Simulation summary

| Formula | Space group | Case | Theory | Remark | Result | experiment |
|---|---|---|---|---|---|---|
| Pb6STe5 | C2/m | -1% biaxial strain in the (010) plane | GLLB-SC | doubtful | orientationally averaged effective hole mass (harmonic average) 0.152 m_e | - |
| Ag3InP2O8 | C2/m, #12 | (001) in-plane biaxial strain of +3%, no out-of-plane cell relaxation | DFT-r2SCAN | doubtful | orientationally averaged effective hole mass (harmonic average) 3.890 m_e | - |
| NaGaCr2O8 | C2/m, #12 | +1.2% (100) biaxial strain | DFT-r2SCAN | doubtful | orientationally averaged effective hole mass (harmonic average) 2.114 m_e | - |
| Na2SnBrI3 | I4mm, #107 | at 3 GPa | N12 | doubtful: the k-mesh, or the interpolation on it, may be too coarse | orientationally averaged effective hole mass (harmonic average) 0.104 m_e | - |
| Cu2Bi2TiO4SeS | Cmcm, #63 | - | DFT-r2SCAN | doubtful: the gap is so narrow that the bands may be inverted | orientationally averaged effective hole mass (harmonic average) 0.933 m_e | - |
| bismuth oxyselenide | I4/mmm, #139 | uniaxial strain ε = -2.4% along [100] | DFT-PBEsol | - | orientationally averaged effective hole mass (harmonic average) 0.448 m_e; energy relative to the unstrained structure 4.195 meV per atom; applied uniaxial stress (σ > 0 for tension) -2.955 GPa | unstrained Bi2O2Se (I4/mmm): hole mass 0.3 m_e (single crystal, transverse, ARPES) |
| Sr2PbB3P3O15 | C2, #5 | uniaxial ε_[100] = +3%, ε_⊥ = 0 | DFT-r2SCAN | doubtful | orientationally averaged effective hole mass (harmonic average) 1.663 m_e | - |
| PbBe3S3Se | Pmm2, #25 | - | mBEEF | - | orientationally averaged effective hole mass (harmonic average) 0.533 m_e | - |